DFT results

In2AlSc3N6 in #8; GGA-PBEsol; calculated widest gap near the Fermi level 1.379 eV; calculated gap between filled and empty levels 1.379 eV
AlGaAg2O4 in #164, Ge_Ga defect, 1-in-4 replacement; GGA-PBE; calculated widest gap near the Fermi level 0.725 eV; calculated gap between filled and empty levels 0.000 eV
3R-copper indium oxide; r²SCAN; calculated widest gap near the Fermi level 0.670 eV; calculated gap between filled and empty levels 0.670 eV
TiHf3O8 in #121; r²SCANh; calculated widest gap near the Fermi level 4.791 eV; calculated gap between filled and empty levels 4.791 eV
SiO2 (silicon dioxide) in #1, Bi_Si defect (site 3 of 4), 12.5% Bi substitution; HSE06@PBE; calculated widest gap near the Fermi level 4.353 eV; calculated gap between filled and empty levels 1.641 eV; net spin moment of the cell 1 μB; largest spin moment on one atom 0.189 μB [experimental value: undoped SiO2 (phase not stated): band gap = 8.8 eV]
Al2Ga3ScN6 in #156; r²SCAN+rVV10; calculated widest gap near the Fermi level 3.029 eV; calculated gap between filled and empty levels 3.029 eV
Hg3Cd2MgS6 in #8; GGA-PBEsol; calculated widest gap near the Fermi level 0.345 eV; calculated gap between filled and empty levels 0.345 eV
beta′-molybdenum(VI) oxide, V_O^{0} defect (site 2 of 6), supercell size: 32 atoms; r²SCAN; calculated widest gap near the Fermi level 1.440 eV; calculated gap between filled and empty levels 0.000 eV [experimental value: undoped MoO3 (Pnma): optical gap = 3.05 eV]
4H-zinc sulphide in #186, P_S defect (site 1 of 2), 25% P substitution; DFT-LDA; calculated widest gap near the Fermi level 0.918 eV; calculated gap between filled and empty levels 0.000 eV [experimental value: undoped ZnS (4H, P63mc): band gap = 3.85 eV]
sphalerite zinc telluride; DFT-LDA; calculated widest gap near the Fermi level 0.856 eV; calculated gap between filled and empty levels 0.856 eV [experimental value: band gap = 2.25 eV (sphalerite, at Γ)]
wurtzite gallium(III) phosphide; GGA-PBE; calculated widest gap near the Fermi level 1.387 eV; calculated gap between filled and empty levels 1.387 eV [experimental value: GaP (wurtzite, P63mc): band gap = 2.13 eV (nanostructure, 4 K)]
Al3GaN4 in #8, Pb_Al defect (site 2 of 3), doped with 16.7% Pb, biaxially strained by +2.4% in the (001) plane ({10-11} in parent hexagonal indices); r²SCAN; calculated widest gap near the Fermi level 1.750 eV; calculated gap between filled and empty levels 0.000 eV [experimental value: Al0.75Ga0.25N (alloy, wurtzite, P63mc): band gap = 5.25 eV (film, 300 K, deep-UV photoluminescence)]